Simulation summary

thortveitite (scandium disilicate) (space group C2/m), (001) biaxial strain, ε = -2%
functional: PBE
lattice constant a: 6.429 Å
lattice constant b: 8.416 Å
lattice constant c: 4.818 Å
density: 3.364 g/cm³
mean distance to the nearest neighbour: 1.716 Å
shortest distance from Sc to its first shell of neighbours: 2.076 Å
measured: Sc2Si2O7 (C2/m): a = 6.505, b = 8.501, c = 4.68 Å (295 K, powder X-ray diffraction, on the paper's own axes); unstrained Sc2Si2O7 (thortveitite, C2/m): density 3.3 g/cm³